Simulation summary

r2SCAN+D3(BJ)-ATM predicts that barium zirconium oxide (BaZrO$_{3}$) (space group I4/mcm, tetragonal) has a formation enthalpy of -3.64 eV per atom. In experiments on BaZrO3 (Pm-3m), the formation enthalpy is -1780 kJ/mol, or -3.689 eV/atom (298 K, Barin's thermochemical tables). PET-OMAD-S (machine-learned potential) predicts that a 2D form of TaSn$_{2}$S$_{5}$Se (space group Cm, monoclinic) (1-layer slab) (remark: doubtful: it includes the strain energy of another functional's geometry) has a formation enthalpy of -0.59 eV per atom. DFT (r2SCAN) predicts that L12 AuCu$_{3}$ (space group Pm$\bar{3}$m, cubic) has a formation enthalpy of -0.04 eV per atom. In the lab, AuCu3 (Pm-3m) shows a formation enthalpy of -26.8 kJ/mol, or -0.0694 eV/atom (L12). PET-OMAD-S (machine-learned potential) predicts that In$_{2}$SiS (space group R3m, rhombohedral) has a formation enthalpy of -0.09 eV per atom. r2SCAN+D4 gives Sb$_{3}$GaSe$_{2}$S$_{2}$Te$_{2}$ (space group Cm, monoclinic) a formation enthalpy of -0.27 eV per atom. DFT-PBE predicts that GaSe (space group P63/mmc) has a formation enthalpy of -0.38 eV per atom. As measured, GaSe (phase not stated) has a formation enthalpy of -35 kcal/mol (298 K, combustion calorimetry). AM05 predicts that carborundum (SiC) (space group Ama2, orthorhombic) (remark: doubtful: it includes the strain energy of another functional's geometry) has a formation enthalpy of 0.72 eV per atom. In experiments on SiC (phase not stated), the formation enthalpy is -65.3 kJ/mol, or -0.338 eV/atom (298 K). DFT-PBE gives wulfenite (PbMoO4) (space group I41/a) (remark: doubtful: it includes the strain energy of another functional's geometry) a formation enthalpy of -1.83 eV per atom. When it is measured, the formation enthalpy is -1051.9 kJ/mol (wulfenite, 298.15 K).